CdZn5Se4Te2 (P31m, no. 157), ε_biax = -1.6% in the (0001) plane
functional: PET-MAD-S 1.6+D3(BJ) (machine-learned potential)
E(ε) − E(0): 4.501 meV atom⁻¹
mean in-plane normal stress in the tension-positive convention: -1.835 GPa

W3S2Se2Te2 (P3m1), P3m1 order with 0% unlike pairs
functional: PET-OMAD-S+D3(BJ) (machine-learned potential)
atomic volume: 19.9 Å³/atom

CaWO4 (I41/a, no. 88), +3% [001] uniaxial strain
functional: MACE-MPA-0 (machine-learned potential)
E(ε) − E(0): 3.321 meV atom⁻¹
σ (uniaxial, tension positive): 2.632 GPa

WIr2Co (I4/mmm, no. 139)
functional: r2SCAN
bulk modulus K: 325 GPa

Sc6IrCo5 (Cmmm), +1.5% uniaxial strain along [001]
functional: HSE12s
DOS near EF (about ±0.4 eV): 0.400 states/eV per atom
spin polarization around the Fermi energy: -11.28 %
largest local spin magnetic moment μ_spin: 1.598 μB

rock-salt TaC
functional: HSE12
atomic volume: 11.0 Å³/atom
observed: volume = 11.04 Å³/atom (diffraction)

W3TiSe8 (P-6m2, no. 187)
functional: r2SCAN-L
remark: doubtful: it includes the strain energy of another functional's geometry
E_form: -0.70 eV per atom

In2Al5P6As (R3m, no. 160), (11-20) in-plane biaxial strain of +1.5%, no out-of-plane cell relaxation
functional: PET-OMAD-S (machine-learned potential)
E(ε) − E(0): 5.345 meV atom⁻¹
mean in-plane normal stress in the tension-positive convention: 2.521 GPa

MoMn2Al5 (I4/mmm)
functional: HSEsol
DOS near EF (about ±0.2 eV): 0.311 states/eV per atom
spin polarization around the Fermi energy: -4.26 %
largest local spin magnetic moment μ_spin: 3.543 μB

CdGeTeO6 (P312, no. 149)
functional: SevenNet-l3i5 (machine-learned potential)
G_VRH: 46.56 GPa
polycrystalline Young's modulus (Hill): 122.5 GPa
c11: 243.6 GPa
c12: 117.0 GPa
c13: 57.77 GPa
c33: 124.4 GPa

HfZrTiNi4As3P (Pm, no. 6), ε_biax = +2% in the (001) plane
functional: HSE06
remark: doubtful: the average over energy may be far from the value at the Fermi level itself, and can even change the other way
DOS near EF (about ±0.4 eV): 0.202 states/eV per atom

Mn3Co3Al5Ge (Cmm2, no. 35)
functional: PBEsol+DMFT
largest lasting magnetic moment of any d shell in the paramagnetic regime: 2.512 μB
largest instantaneous d-shell magnetic moment: 2.934 μB